Calculated properties

beta-beryllium oxide / GGA-PBEsol / volume 7.1 Å³ per atom [lab value: volume = 6.97 Å³/atom (diffraction)]
KMgBi (space group P4/nmm), at 8 GPa / PET-MAD-S 1.6 (machine-learned potential) (remark: without LO-TO splitting) / highest-frequency Γ mode without LO–TO splitting 302 cm-1
Zr4AgAl3 (space group Pmmm) / GGA-PBEsol / bulk modulus B 112 GPa
HfSiO4 (hafnium silicate) (space group P63mc), on the lattice of TiSiO4 / MACE-MPA-0 (machine-learned potential) (remark: without LO-TO splitting) / highest-frequency Γ mode without LO–TO splitting 1268 cm-1 [lab value: unstrained HfSiO4 (I41/amd): highest zone-centre phonon = 1022 cm⁻¹ (powder, Raman spectroscopy)]